Calculated properties

cubic VPb in P2_13, #198 by r2SCAN meta-GGA (remark: doubtful: two programs disagree under PBEsol) => energy of formation 0.5 eV/atom
monoclinic Co3AuIn5Sn3 in Cm, #8 by SevenNet-0 (machine-learned potential) => energy of formation -0.1 eV/atom
Cd6TiO8 in Fm-3m by WC (remark: doubtful: it includes the strain energy of another functional's geometry) => energy of formation -1.5 eV/atom
cubic CeNi in Pm-3m, #221 by optB86b-vdW => energy of formation -0.2 eV/atom; vs experimental value: CeNi (Cmcm): formation enthalpy = -60.6 kJ/mol (powder, high-temperature direct synthesis calorimetry)
rhombohedral SrPdCl6 in R-3, #148 by r2SCAN meta-GGA => energy of formation -1.3 eV/atom
rhombohedral BeZn6Se7 in R3m, #160 by HSE06 hybrid DFT => energy of formation -0.9 eV/atom
monoclinic Ge2H12Ga2N2 in P2_1/c, #14 by rVV10 => energy of formation -0.1 eV/atom
trigonal MgZn2Se2Te in P3m1, #156 by DFT (PBEsol) => energy of formation -0.7 eV/atom
CsRb3P2Br10 in Pmm2 by DFT-LDA => energy of formation -1.4 eV/atom
trigonal Nb2ZrSeTe5 in P3m1, #156 by r2SCAN+D3(BJ) => energy of formation -0.7 eV/atom
triclinic BiTe2I4 in P-1, #2 by PET-OMat-S+D3(BJ) (machine-learned potential) => energy of formation -0.5 eV/atom
cubic ZrTl6 in Fm-3m, #225 by DFT-LDA => energy of formation 0.0 eV/atom
CuAlO2 in Pna21 by r2SCAN meta-GGA => energy of formation -2.1 eV/atom
AgCoCl3 in Cmc21 by rev-vdW-DF2 => energy of formation -0.6 eV/atom
monoclinic Y4AsP2Se in P2/m, #10 by PET-MAD-S 1.6 (machine-learned potential) => energy of formation -2.0 eV/atom
rhombohedral Cd2STe in R3m, #160, ordered R3m structure with 12% unlike-atom pairs by BEEF-vdW => energy of formation -0.5 eV/atom
V4Mn5O12 in C2/c by r2SCAN meta-GGA => energy of formation -2.3 eV/atom
tetragonal Zr5PtFe4 in P4/mmm, #123, FM state by r2SCAN meta-GGA (remark: doubtful: it includes the strain energy of another functional's geometry) => energy of formation -0.2 eV/atom
tetragonal Hf5Zn in P4/mmm, #123 by MACE-MPA-0 (machine-learned potential) => energy of formation 0.0 eV/atom
triclinic C4F4S3 in P-1, #2 by rVV10 => energy of formation -0.5 eV/atom
monoclinic SrCaPt2O6 in C2/m, #12 by optB86b-vdW (remark: doubtful: it includes the strain energy of another functional's geometry) => energy of formation -1.8 eV/atom
tetragonal Ag4IrNiAl6 in P4mm, #99 by r2SCAN meta-GGA => energy of formation -0.3 eV/atom
cubic Rb2LiNiF6 in Fm-3m, #225, FM state by DFT-LDA => energy of formation -2.6 eV/atom
orthorhombic In7Sn5 in Pmm2, #25 by r2SCAN meta-GGA => energy of formation 0.1 eV/atom